crystal & symmetry & system & experimental value & functional & result \\
\hline
BaCuScS3 & Cmcm & - & - & r²SCAN & volume per atom 21.4 Å3/atom \\
HfOCl2 & P2_1/m & - & - & r2SCAN+rVV10 & magnetic moment per atom 0.00 μB per atom \\
Mo3SiP5 & P31m & - & - & r²SCAN & density 5.35 g/cm3; ΔE vs. competing phases 127 meV/atom; cohesive energy E_c 4.69 eV/atom; DOS(E_F) 0.29 per eV per atom \\
D022 HfGa3 & I4/mmm & - & - & linear response in r2SCAN & electron-phonon coupling strength 0.29 \\
paraelectric SbSI & - & - & - & r2SCAN+rVV10 & magnetic moment per atom 0.00 μB per atom \\
Pb2InTaO6 & R3 & - & - & DD-r2SCANH with spin-orbit coupling & calculated band gap E_g 4.25 eV \\
ThScIn2Sn4 & P4/mmm & no spin & - & r2SCAN+rVV10 & density 8.22 g/cm3; cohesive energy E_c 4.12 eV/atom; DOS(E_F) 0.494 per eV per atom \\
AgAuBr2 & Ibam & - & - & vdW-DF-cx & ΔH_f -0.18 eV/atom \\
A15 Zr3Au & - & - & - & phonons alone in PBEsol, at 300 K & electron λ_mfp(300 K) 3.1 nm \\
NaPd2S3 & P63mc & start: r²SCAN & - & GW (G0W0@r2SCAN) & calculated band gap E_g 1.71 eV \\
NbRuB3 & Cmcm & wavelength: 450, thickness: 10 & - & PBEsol & fraction of incident solar radiation absorbed by a flat surface 41 %; T_vis (daylight, 10 nm thick film) 17 %; width of the photon-energy interval showing hyperbolic behaviour 0.00 eV; absolute reflectance anisotropy between polarizations at 450 nm 9 points \\
Na4Al3Ge3O12I & P-43n & - & - & r²SCAN & ε_∞ 2.46; min. optical phonon freq. (Γ point) 39 cm-1; highest Γ-point phonon frequency including LO–TO splitting 965 cm-1; average frequency ω_avg of the polar lattice vibrations 115 cm-1 \\
CuF2 & P21/c & - & - & r²SCAN & volume per atom 11.6 Å3/atom \\
Li3Be3SiAs2 & P-6m2 & - & - & r²SCAN & volume per atom 14.2 Å3/atom \\
trigonal Cs3Sb2Cl9 & P-3m1 & - & Cs3Sb2Cl9 (orthorhombic beta phase, Pnma): optical gap 2.98 eV (UV-vis diffuse reflectance) & r2SCAN+rVV10 & calculated E_g^dir 2.53 eV \\
TiGaAl2 & I4/mmm & - & - & r2SCAN+rVV10 & magnetic moment per atom 0.00 μB per atom \\
GaO & Cmc2_1 & - & - & an independent-particle absorption spectrum (r2SCAN+rVV10, shifted to HSE06's gap) & optical anisotropy Δn (589 nm) 0.233; optical constant n at 589 nm 2.03; calculated optical absorption edge minus bandgap 0.02 eV \\
Y4IrI5 & C2/m & - & - & r2SCAN+rVV10, from the Fermi surface & average unscreened plasma frequency 1.14 eV \\
vacancy-ordered double perovskite Cs2TiI6 & - & - & - & r2SCAN+rVV10 & density 4.79 g/cm3; ΔE vs. competing phases -60 meV/atom; cohesive energy E_c 3.02 eV/atom \\
ThIn3 & Pm-3m & - & - & r²SCAN & r2SCAN electron-phonon resistivity at room temperature in the lowest-resistivity direction 9.44 μΩ cm \\
TlPd2S3 & R-3m & - & - & r2SCAN+rVV10 & magnetic moment per atom 0.00 μB per atom \\
Tb2Cd3Si3O12 & Ia-3d & - & - & PBEsol, of the electrons alone, at long wavelengths & refractive index n 1.998; birefringence magnitude 0.000 \\
VO2F & Cc & - & - & HSE06 & calculated band gap E_g 3.49 eV \\
Hg2CdSe & P4/mmm & - & - & r2SCAN+rVV10, for the best-conducting or the mean polarisation & lowest plasmon energy for the most conductive or the average polarisation 10.76 eV \\
InBr & Cmcm & - & volume 32.67 Å³/atom (diffraction) & vdW-DF-cx & volume per atom 30.8 Å3/atom \\
Ge4Te3I2 & Cm & - & - & r2SCAN+rVV10 & magnetic moment per atom 0.00 μB per atom \\
TlCu2TaS4 & Ama2 & - & - & r2SCAN+rVV10 & magnetic moment per atom 0.00 μB per atom \\
Sr2UN3Cl & P63/mmc & temperature: 300 & - & Boltzmann equation in r2SCAN & isotropic average of the lattice thermal conductivity tensor at room temperature (Boltzmann transport, r2SCAN meta-GGA) 4.97 W m-1 K-1; κ_lat along the lowest-conductivity axis (T = 300 K, r²SCAN) 1.98 W m-1 K-1; κ_ph anisotropy (most conductive over least conductive direction) at room temperature in r2SCAN 3.3; average frequency-normalised phonon broadening at room temperature at the r2SCAN level 1.7 %; off-diagonal share of the lattice thermal conductivity at room temperature from r2SCAN Boltzmann transport 3 % \\
Cd3In2Te5Cl2 & Pmma & - & - & r2SCAN+rVV10 & magnetic moment per atom 0.00 μB per atom \\
BaAg2S2 & P-3m1 & element: Ag & - & PBEsol, harmonic & one-dimensional root mean square displacement of silver atoms at 298 K (PBEsol) 0.144 angstrom \\
NbI4Br & Pmmn & - & - & r2SCAN+rVV10 & volume per atom 44.0 Å3/atom \\
NaSrHfSbO6 & F-43m & - & - & r²SCAN & calculated Kane energy parameter of the lowest vertical band-to-band transition 0.00 eV \\